formula  symmetry  system  method  remark  ω_max(Γ) [1/cm]  expt.
PtRh₃  Pm3̄m, no. 221  -  PET-MAD-S 1.6 (machine-learned potential)  without LO-TO splitting  222  -
Sc2AuIn  P4/mmm  -  SG4  without LO-TO splitting  233  -
Rb2AuBr  Cmcm  -  WC  without LO-TO splitting  119  -
YPdZn₄  R3m, no. 160  -  DFT-r2SCAN  without LO-TO splitting  268  -
MgZn₃S₄  C2/m, no. 12  on the lattice of MgCd3S4  LC-ωPBE  without LO-TO splitting  319  -
MgCd4S2Se3  R3m  -1.5% uniaxial strain along [0001]  DFT-r2SCAN  without LO-TO splitting  323  -
PtAu₃  Pm3̄m, no. 221  on the lattice of PtPd3  DFT-PBEsol  without LO-TO splitting  220  -
BaCa2MgSi2O8  P-3  -  CAM-B3LYP  without LO-TO splitting  1018  -
cinnabar (HgS)  -  +2.25% shear strain between [0001] and [1-100]  HSE06+D3  without LO-TO splitting  360  unstrained HgS (cinnabar, P3121): highest zone-centre phonon 347.6 cm⁻¹ (powder, Raman spectroscopy)
Mg₆LaZr  P4/mmm, no. 123  -  PET-OMat-S (machine-learned potential)  without LO-TO splitting  259  -
Rb₂SeCl₄IBr  I4mm, no. 107  +0.75% shear strain between [100] and [001]  DFT-r2SCAN  without LO-TO splitting  264  -
AuGaTe₂  I4̄2d, no. 122  -  optB88-vdW  without LO-TO splitting  184  -
TiVTa₆  P4/mmm, no. 123  -  DFT-PBEsol  without LO-TO splitting  236  -
perovskite Ti₃AlC  -  -  SevenNet-l3i5 (machine-learned potential)  without LO-TO splitting  597  -
Ba₂SiO₄  I4/mmm, no. 139  -  DFT-r2SCAN  without LO-TO splitting  697  Ba2SiO4 (Pnma): highest zone-centre phonon 910 cm⁻¹ (powder, Raman)
YSbO₂S  P3m1, no. 156  -  DFT-PBEsol  without LO-TO splitting  432  -
IrPtNi₂Si₂  P4mm, no. 99  -  DFT-PBEsol  without LO-TO splitting  454  -
MgLaScCd  F4̄3m, no. 216  +1% uniaxial strain along [100]  DFT-r2SCAN  without LO-TO splitting  213  -
RuPtAl₂  P4/mmm, no. 123  -  DFT-PBEsol  without LO-TO splitting  338  -
MgZnHg₂S₄  I4̄2m, no. 121  on the lattice of MgCdHg2S4  HISS  without LO-TO splitting  297  -
TiRhCuGa  F4̄3m, no. 216  -  DFT-r2SCAN  without LO-TO splitting  244  -
delafossite AgInO₂  -  +2% uniaxial strain along [11-20]  DFT-r2SCAN  without LO-TO splitting  606  unstrained AgInO2 (3-layer polytype, R-3m): highest zone-centre phonon 614 cm⁻¹ (powder, Raman)
Ba₂IrNiO₆  Fm3̄m, no. 225  -  DFT-r2SCAN  without LO-TO splitting  707  -
CsGaPH  P3m1, no. 156  -  PET-MAD-S 1.6 (machine-learned potential)  without LO-TO splitting  1646  -